Compound  Space group  Case  measured  Method  Remark  Result
Ta2Nb4CN2  #5  Pb dopant on a Nb site (site 1 of 2), 8.33% Pb  -  PBE  -  lattice constant a 5.412 Å; lattice constant b 9.340 Å; lattice constant c 4.967 Å; mean distance from the doped site to its 3 nearest neighbours 2.472 Å; change in volume per atom 2.173 %
BaCd2P2 (barium cadmium phosphide)  #164  (11-20) surface plane, 6.7 Å film  bulk BaCd2P2 (P-3m1): band gap = 1.46 eV (powder, photoluminescence)  PBE  -  theoretical band gap 0.5 eV
C  #206  -  C (diamond, Fd-3m): smallest direct gap = 7.3 eV (298 K)  rSCAN  -  theoretical smallest direct gap 2.719 eV
Ru2P (ruthenium phosphide)  #225  (111) surface plane, 15.8 Å film  -  r2SCAN+rVV10  -  theoretical band gap 0.0 eV
InAlN2  Pna21  (100) surface, 8.6 Å film  -  LDA  -  ionization energy 5.6 eV
Nb3Au  Pm-3n  -  a = 5.203 Å (A15, arc-melted, annealed 1 week at 1400 C)  PBE  -  lattice constant a 5.230 Å; density 11.04 g/cm³; mean distance to the nearest neighbour 2.692 Å; mean distance from Au to its 12 nearest neighbours 2.924 Å
MgZnO2 (magnesium zinc oxide)  #166  (11-20) surface plane, 9.0 Å film  Mg0.5Zn0.5O (alloy): band gap = 4.5 eV (film)  HSE06@PBE  -  theoretical band gap 2.9 eV
Si3C2Ge  #4  neutral Ge on the Si site (site 2 of 3), 24-atom cell  -  PBEsol  -  density of states within about 0.4 eV of the Fermi level 0.177 states/eV per atom
Mo-Ni compound MoNi  -  (001)-oriented slab, about 11 Å thick ({001} on the underlying tetragonal axes), with Mn for the outermost Mo  -  r2SCAN  -  work function 3.9 eV
orthorhombic Bi2S3  -  2D form, 1 layer  -  LDA  -  mean electron effective mass 0.28 m_e
NiP2O6(11-20) slab  #162  6.7 Å film  -  PBEsol  not the ground state  mean distance to the nearest neighbour 1.662 Å; distance between the film's outermost nuclei 6.619 Å; shortest distance between two atoms 1.557 Å
scheelite-type KO4I(001) slab  -  6.5 Å film  -  PBE  -  ionization energy 7.8 eV
Ni-Ga-Al compound Ni2GaAl2  #156  -  -  PBEsol  -  elastic constant C33 318.2 GPa; elastic constant C44 85.31 GPa
Ta-Ir-Co compound TaIrCo2  #123  Au dopant on an Ir site, 1 in 8  -  PBE  -  density of states within about 0.4 eV of the Fermi level 0.860 states/eV per atom
Ba-Sr-Bi compound Ba3SrBi2  #71  (100) surface plane, 10.6 Å film  -  PBE  -  mean distance to the nearest neighbour 3.560 Å; distance between the film's outermost nuclei 9.833 Å; shortest distance between two atoms 3.363 Å
MgCdTe2  P3m1  (11-20) surface, 9.1 Å film  -  HSE06@PBE  -  theoretical band gap 2.9 eV